DFT results

Calculations on SrCaMoWO8 (I-4) with SevenNet-l3i5 (machine-learned potential) yield a G_Hill of 27.40 GPa, a polycrystalline Young's modulus (Hill) of 72.17 GPa, an elastic constant C11 of 112.8 GPa, an elastic constant C12 of 50.87 GPa, an elastic constant C13 of 42.52 GPa and an elastic constant C33 of 96.31 GPa.

With DFT-PBE, we obtain for the (110) surface of CuInAl (Fmmm) (6.6 Å film) a DOS near EF (about ±0.2 eV) of 0.366 states/eV per atom.

With DFT-PBEsol, we obtain for neutral V_Ge (site 2 of 5) in Ge₅Si₇ (R3) (24-atom simulation cell) an avg. 1NN radial relaxation around the defect (+ outward, − inward) of -0.400 Å and a greatest distance moved by any host atom of 0.433 Å.

With DFT-PBE, we obtain for NaLaZr2O6 (I-42m) a ΔHf of -3.2 eV atom⁻¹.

Calculations on N_O (site 1 of 2) in GeSiO₄ (C222₁) (doped with 6.25% nitrogen) with HSE06@PBE (remark: doubtful) yield a calculated max. energy gap near EF of 3.047 eV.

Calculations on Na₄Br₃Cl (Pm3̄m) with MACE-MPA-0 (machine-learned potential) yield an atomic volume of 27 Å³/atom.

In experiments on SnSe (alpha phase, Pnma), the band gap is 1.4 eV (few layers, film, 6 layers, 4.2 K, scanning tunneling spectroscopy). With r²SCAN+rVV10, we obtain for a 2D sheet of α-SnSe (Pnma) (N = 4 layers) a calculated energy band gap of 0.9 eV.

With PBE+D3(BJ), we obtain for a sheet of Bi4Se5Te (C2/m) (2 layers) a calculated energy band gap of 0.5 eV.

With hybrid DFT (HSE06), we obtain for InGa₃Se₄ (P2₁/m) a calculated max. energy gap near EF of 1.468 eV and a calculated occupied-unoccupied gap of 1.468 eV.

Calculations on IrNiGe₂ (Pmn2₁) with SevenNet-l3i5 (machine-learned potential) yield an atomic volume of 15 Å³/atom.

With DFT-PBEsol, we obtain for neutral V_Ga in Ti₂GaAl (Cmmm) (+0.75% equibiaxial strain parallel to (100) ({100} of the underlying tetragonal lattice), 32-atom simulation cell, pure elements as reservoirs) an E_f of 2.9 eV.

Calculations on InGaN₂ (P3m1) with PET-OMat-S (machine-learned potential) yield a G_Hill of 77.00 GPa, a polycrystalline Young's modulus (Hill) of 194.5 GPa, an elastic constant C11 of 241.6 GPa, an elastic constant C12 of 86.82 GPa, an elastic constant C13 of 72.45 GPa and an elastic constant C33 of 285.6 GPa.

Calculations on the (11-20) surface of HgGeNAs (P3m1) (5.8 Å film) with DFT-PBE (remark: doubtful: the gap is so narrow that the bands may be crossed or inverted) yield a calculated minimum direct band gap of 0.582 eV.

With MACE-MPA-0 (machine-learned potential), we obtain for neutral V_O (5-fold site) in LaYAl₂O₆ (R32) (40 atoms per supercell, pure elements as reference) an E_f of 6.5 eV.

Calculations on the (11-20) surface of CrMoCN (P3m1) (8.4 Å film) with DFT (LDA) (remark: doubtful: it includes the strain energy of another functional's geometry) yield a γ_surf of 2.9 J/m².

Calculations on a TiS₂(110) slab (I4̄2d) (film 9.6 angstroms in thickness) with DFT-PBEsol (remark: doubtful: the cells may differ in a second way, such as a distortion that only some of them made, so their differences needn't come from the stated change) yield an electron affinity of 5.3 eV.